* SbF3 in P212121: HSE06 hybrid DFT theoretical min. direct gap 6.06 eV, theoretical electronic band gap Eg with SOC included 6.00 eV, theoretical lowest direct energy gap with spin–orbit effects 6.00 eV [lab value: SbF3 (Ama2): optical gap = 4.3 eV (UV-vis-NIR absorption edge)]
* Sc3PdAl3Sn2 in P-62m: r2SCAN meta-GGA magnitude of the Pd quadrupole coupling constant 23.4 MHz, highest ν_NQR(Pd) 7.03 MHz, electric field gradient Vzz at Al -1.65 ×10²¹ V/m², EFG asymmetry parameter η at the Al site 0.03, magnitude of the Al quadrupole coupling constant 5.85 MHz, highest ν_NQR(Al) 1.76 MHz
* BiCoO(PO4) in P21/c, #14: r2SCAN+U n-type DOS effective mass 21 m0, conduction band effective density of states Nc at 300 K 2.4e+21 cm^-3, gap to the next-higher conduction band in the same spin channel 0.00 eV, mh 13 m0, valence-band density-of-states effective mass 13 m0, valence-band effective DOS at 300 K 1.1e+21 cm^-3
* BaRh4Si4 in I4/m: r2SCAN meta-GGA reflectance (λ = 450 nm) 47 %, reflectance (λ = 550 nm) 51 %, reflectance (λ = 633 nm) 54 %, reflectance (λ = 650 nm) 54 %